DFT results

- CuFPSn in P4/mmm: DFT (r2SCAN) volume 17.2 Å³/atom
- B1 ClCs, -1% uniaxial strain along [111]: DFT-PBEsol volume 41.0 Å³/atom; vs experiment: unstrained ClCs (Fm-3m): volume 43.24 Å³/atom (diffraction)
- KSnO3 in P4mm: SevenNet-0 (machine-learned potential) volume 17.5 Å³/atom
- Co2Sn in P6_3/mmc, at 6 GPa: DFT-PBEsol volume 12.8 Å³/atom; vs experiment: Co2Sn (P63/mmc) at ambient pressure: volume 12.62 Å³/atom (diffraction)
- Hg2TeS in R-3m: DFT-PBE volume 25.3 Å³/atom
- cuprite Cu2O, +1.5% uniaxial strain along [111]: MACE-MPA-0+D3(BJ) (machine-learned potential) volume 12.8 Å³/atom; vs experiment: unstrained Cu2O (Pn-3m): volume 12.96 Å³/atom (diffraction)
- L12 AlNi3: SevenNet-l3i5 (machine-learned potential) volume 11.2 Å³/atom
- Ta3VO8 in P2/m, -1% biaxial strain in the (001) plane: DFT (r2SCAN) volume 11.5 Å³/atom
- monoclinic ZrO2 in P21/c, +2.4% uniaxial strain along [100]: SevenNet-l3i5 (machine-learned potential) volume 12.4 Å³/atom; vs experiment: unstrained ZrO2 (P21/c): volume 11.72 Å³/atom (diffraction)
- ordered W0.5Mo0.5O3 in P4/mmm, P4/mmm order with 67% unlike pairs: PET-MAD-S 1.6 (machine-learned potential) volume 13.6 Å³/atom
- I3La5Si5 in C2/m: DFT-PBEsol volume 28.2 Å³/atom
- GeI3Tl in Cmcm: WC volume 35.6 Å³/atom
- ordered W0.5Mo0.5Se2 in Pmma, +2% biaxial strain in the (100) plane: PBE+D3(BJ) volume 20.5 Å³/atom
- Co2MgO3 in P3m1: MACE-MPA-0 (machine-learned potential) volume 12.3 Å³/atom
- AlInO6Sc2 in P-6m2, at 16 GPa: SevenNet-l3i5 (machine-learned potential) volume 11.1 Å³/atom
- Mo2S8VW in Imm2, -1.2% biaxial strain in the (010) plane: r2SCAN+D3(BJ) volume 17.3 Å³/atom
- S5SbTa in I4mm: DFT-PBEsol volume 33.0 Å³/atom
- ordered Cs0.25K0.75Cl in Pm-3m, -0.8% biaxial strain in the (001) plane: DFT-PBE volume 35.7 Å³/atom
- Ga2NP in P3m1, -3% biaxial strain in the (0001) plane: DFT-PBE volume 15.4 Å³/atom
- LiPd in P-6m2, +3% biaxial strain in the (10-10) plane: DFT (r2SCAN) volume 14.4 Å³/atom; vs experiment: unstrained LiPd (P-6m2): volume 13.70 Å³/atom (diffraction)
- SrCaZr2O6 in P4/mmm: DFT-PBE volume 14.4 Å³/atom
- ordered Cd0.5Zn0.5S in P-4m2, +2% uniaxial strain along [110]: DFT-PBE volume 23.0 Å³/atom
- P2PdZr in P4/nmm: DFT-PBEsol volume 15.5 Å³/atom
- CdSSeZn in Pmm2: DFT-PBEsol volume 23.4 Å³/atom